DFT results

formula	space group	experiment	functional	K<sub>0</sub> [GPa]
YTaGe	P4/nmm	-	DFT-PBEsol	115
Sc2ZnN	P63/mmc	-	DFT (r2SCAN)	105
BiSbTe2S	R3m	-	r2SCAN+rVV10	31
ordered Al<sub>2</sub>CSe<sub>0.5</sub>S<sub>0.5</sub>	I-4	-	DFT (r2SCAN)	115
Er<sub>2</sub>ZnGe<sub>3</sub>	Fmmm	-	DFT (r2SCAN)	47
TaNb<sub>2</sub>VTe<sub>8</sub>	R3m	-	DFT (r2SCAN)	25
ordered Mg<sub>0.4</sub>Cd<sub>0.2</sub>Zn<sub>0.4</sub>Se	C2	-	DFT (r2SCAN)	56
Mo2TcSe4	P-1	-	r2SCAN+rVV10	47
CuGa<sub>3</sub>As<sub>2</sub>Te<sub>2</sub>	C2	-	DFT (r2SCAN)	61
TlBiSe2	R-3m	bulk modulus = 35.1 GPa (powder, equation of state under pressure)	DFT (r2SCAN)	40
Rb3GdBr6	C2	-	DFT (r2SCAN)	7
Rb4Hf5O12	P-3m1	-	DFT (r2SCAN)	144
Ga6As	R-3m	-	DFT (r2SCAN)	54
kagome-staircase nickel orthovanadate	-	bulk modulus = 139 GPa (kagome staircase, orthorhombic, 298 K, third-order Birch-Murnaghan fit, hydrostatic data up to 7.6 GPa, synchrotron powder XRD)	r2SCAN+U	142
CoScTe	F-43m	-	DFT (r2SCAN)	121
BeCdSn<sub>2</sub>Sb<sub>4</sub>	I-42m	-	r2SCAN+rVV10	50